Calculated properties

crystal & space group & system & functional & remark & result & experiment \\
\hline
Ag3AlGa2O6 & C2/m & +1% uniaxial strain along [001] & DFT (r2SCAN) & - & static ε$_r$ 10 & - \\
Zn3S2Se & Immm & - & DFT (LDA) & - & heat of formation -0.7 eV per atom & - \\
Ga1 Ge1 Sb1 & R$\bar{3}$m, #166 & - & DFT (r2SCAN) & - & lowest zone-center optical phonon frequency (negative if imaginary) 43.80 1/cm & - \\
intermetallic Ti$_2$AgAu$_5$ & Cmmm, #65 & - & hybrid DFT (HSE06) & - & electronic DOS in a window of about ±0.4 eV centered on the Fermi energy 0.552 states/eV per atom; ω$_{max}$(Γ) of the simulation cell 200.0 1/cm & - \\
Cu1 Ga1 S1 Se1 & I2$_1$2$_1$2$_1$, #24 & - & DFT (r2SCAN) & - & heat of formation -0.6 eV per atom & - \\
intermetallic Mn$_2$InGa$_2$ & Cmmm, #65 & - & PBEsol+SOC & not the ground state & computed bandgap energy 0.0 eV & - \\
Ga1 I1 O6 Ra1 & P312, #149 & - & DFT-PBEsol & without LO-TO splitting & highest optical phonon frequency at Γ 681 1/cm & - \\
intermetallic WFeIrRh & I$\bar{4}$m2, #119 & - & PET-OMat-S (machine-learned potential) & - & bulk modulus B$_0$ 205 GPa & - \\
MgPt2Ni & Cmmm & - & r2SCAN+rVV10 & - & magnetization M 0.3 Bohr magnetons per atom & - \\
intermetallic NiZnAl & P4$_2$/mmc, #131 & - & DFT-PBEsol & - & heat of formation -0.3 eV per atom & - \\
cadmium mercury zinc sulfide Cd$_2$HgZnS$_4$ & R3m, #160 & - & DFT-PBEsol & - & volume 23 Å³ per atom & - \\
t-selenium & - & -2.25% biaxial strain in the (10-10) plane, other dimensions held & HSE06+D3 & - & computed E$_g$ (direct) 2.577 eV & unstrained Se (P3221): smallest direct gap 1.95 eV (at an unstated temperature) \\
Ge1 Si7 & I$\bar{4}$2m, #121 & +2% biaxial strain in the (001) plane & DFT (r2SCAN) & - & ε$_{zz}$ (z normal to the (001) plane) -1.457 % & - \\
P1 S2 & P2$_1$, #4 & - & rVV10 & - & volume 23 Å³ per atom & - \\
lithium beryllium silicide Li$_2$BeSi & F$\bar{4}$3m, #216 & - & RPA@r2SCAN & - & heat of formation -0.2 eV per atom & - \\
MgGa2Se2Te2 & C2 & - & PBEsol+D3(BJ) & - & heat of formation -0.5 eV per atom & - \\